ordered ZnS0.2Se0.8 in No. 160 (-2.4% biaxial strain in the (11-20) plane) was studied in GW (G₀W₀@PBEsol), where its calculated VBM–CBM gap equals 2.5 eV. Experiment gives ZnS0.2Se0.8 (P63mc) a band gap of 2.84 eV (nanostructure, UV-vis absorption edge). Within optPBE-vdW, La3GaC in No. 221 is found to have a calculated VBM–CBM gap of 0.0 eV. YNi3ZnAl in P2/m was studied in DFT-HSE06, where its calculated VBM–CBM gap equals 0.0 eV. Within DFT-HSE06, LaYRhPd in Amm2 (on the lattice of LaYRhNi) is found to have a calculated VBM–CBM gap of 0.0 eV.